Calculated properties

formula, symmetry, case, measured, theory, remark, result
vacancy-ordered double perovskite Cs2HfCl6(111) surface, -, 6.0 Å film, -, PBEsol, -, E_surf 0.06 J/m²
Bi2SSeTe, R3m, "sheet, 1 layer", -, RPBE+D3, doubtful, E_vac − E_VBM 5.93 eV
zincblende CdS(110) surface, -, 10.3 Å film, -, r2SCAN, -, E_surf 0.46 J/m²
orthorhombic Ti2HfCN2, Immm, -, -, PBEsol, -, electronic DOS in a window of about ±0.2 eV centered on the Fermi energy 0.332 states/eV per atom
beta-Ge3N4(0001) surface, -, 7.7 Å film, -, PBEsol+D3, -, computed band gap 0.80 eV
GeSi3, C2, -, -, r2SCAN, doubtful, electronic DOS in a window of about ±0.2 eV centered on the Fermi energy 0.055 states/eV per atom
monoclinic Ga2NbSbO8, Cm, -, -, r2SCAN, -, a-axis lattice constant 12.38 Å; unit-cell parameter b 3.829 Å; cell parameter along the c axis 6.578 Å
GaS, -, "neutral vacancy on the sulfur sublattice (V(S)) in a sheet, 36-atom cell", -, PBE, -, E_vac − E_VBM 5.80 eV
monoclinic ordered Ga0.4Al0.6(010) surface, C2/m, 10.3 Å film, -, r2SCAN, -, work function φ 4.15 eV
monoclinic ordered Hf0.5Zr0.5O2, P2_1, -, -, PBE, -, mean atomic volume 11.8 Å^3/atom
hexagonal AgAu, P6_3/mmc, -, -, PBE, doubtful: it includes the strain energy of another functional's geometry, mixing energy relative to Au and Ag in the P63/mmc structure -44.55 meV atom⁻¹
orthorhombic PbCl2(010) surface, -, 4.5 Å film, -, HSE06@PBE, -, electron affinity (EA) 3.66 eV
rhombohedral Cd2Zn3S4Se, R3m, "arsenic substituting for sulfur (As(S)) (site 1 of 4), 6.25% As", -, PBE, "doubtful: the moment doesn't fit the electron count, so bands are partly filled on this k-mesh", net μ_spin per cell 0.778 Bohr magnetons; maximum atom-resolved spin moment 0.416 Bohr magnetons
trigonal GaP, P3m1, "lead substituting for gallium (Pb(Ga)), 1 in 18", -, PBEsol, -, a-axis lattice constant 3.867 Å; cell parameter along the c axis 6.342 Å; ⟨d⟩ from the doped site to its 4 NNs 2.631 Å; lattice volume change on a per-atom basis 2.357 %
orthorhombic GeSnSTe, Amm2, "nanosheet, 1 layer", -, r2SCAN+rVV10, doubtful, E_vac − E_VBM 4.39 eV
K4OI2, I4/mmm, "(100) surface, 10.7 Å film", -, PBE, -, electron affinity (EA) 1.83 eV
fcc Ag(001) surface, -, 6.1 Å film, -, SCC-DFTB (tight binding), -, electronic DOS in a window of about ±0.2 eV centered on the Fermi energy 0.425 states/eV per atom
cubic ordered InAs0.25P0.75, P-43m, "neutral vacancy on the arsenic sublattice (V(As)), 32-atom cell, from the pure elements", -, LDA, doubtful: it includes the strain energy of another functional's geometry, defect formation enthalpy ΔH_f 3.10 eV
tetragonal IrPdGe(100) surface, P4/nmm, 3.9 Å film, -, PBE, -, electronic DOS in a window of about ±0.2 eV centered on the Fermi energy 0.921 states/eV per atom
AlInB4N6, Cm, -, -, PBE, -, "hole eff. mass (directional harmonic avg.) 1.232 m_e; energy of mixing ΔE_mix (reference states: AlB2N3 and InB2N3, both in space group Cm) 21.63 meV atom⁻¹"
rhombohedral Sn3Se5S, R3, -, "Sn3Se5S (alloy, P-3m1): optical gap = 1.41 eV (300 K, piezoreflectance)", PBE+D3(BJ), -, computed band gap 0.48 eV
A-type Y2O3, P-3m1, "neutral vacancy on the oxygen sublattice (V(O)) (6-fold site), 30-atom cell", "undoped Y2O3 (bixbyite, Ia-3): band gap = 5.5 eV", PBEsol, -, computed maximum gap around the Fermi energy 2.462 eV; computed energy gap between occupied and unoccupied states 1.241 eV
rhombohedral ordered In0.2Ga0.8As, R3m, "mercury substituting for gallium (Hg(Ga)) (site 1 of 4), 1 in 16", -, SevenNet-l3i5 (machine-learned potential), -, substitution energy 1.05 eV
orthorhombic HfVN2(001) surface, Pmmn, 5.1 Å film, -, PBE, -, computed band gap 0.00 eV
rhombohedral LiAlS2, R3m, "tin substituting for aluminum (Sn(Al)), 1 in 7", -, rSCAN, -, net μ_spin per cell 1 Bohr magnetons; maximum atom-resolved spin moment 0.185 Bohr magnetons
cryolite-type Na3ScCl6, -, "indium substituting for scandium (In(Sc)), 1 in 4", -, PET-OMat-S (machine-learned potential), -, substitution energy 4.07 eV
Sr2ScNbO6, P4/mmm, -, -, mBJ, -, computed band gap 1.54 eV
tetragonal HfO2, P4_2/nmc, under +3% of biaxial strain in the (001) plane, -, PBEsol, -, a-axis lattice constant 3.659 Å; cell parameter along the c axis 5.078 Å
tetragonal HfZr3CN3, I4mm, "oxygen substituting for nitrogen (O(N)) (next to 1 Hf and 5 Zr), 8.33% O", -, PBEsol, -, electronic DOS in a window of about ±0.4 eV centered on the Fermi energy 0.267 states/eV per atom
monoclinic Sc2In2AlN5, C2/m, -, -, PBEsol, -, mean atomic volume 11.2 Å^3/atom
orthorhombic ordered Cd0.25Zn0.75O, Amm2, -, -, PBEsol, doubtful: the gap is so narrow that the bands may be inverted, hole eff. mass (directional harmonic avg.) 0.189 m_e
monoclinic AgCuAl2(010) surface, Cm, 8.9 Å film, -, PBE, -, mean nearest-neighbor separation 2.593 Å; vertical distance between the film's topmost and bottommost nuclei 7.589 Å; shortest nearest-neighbor distance 2.485 Å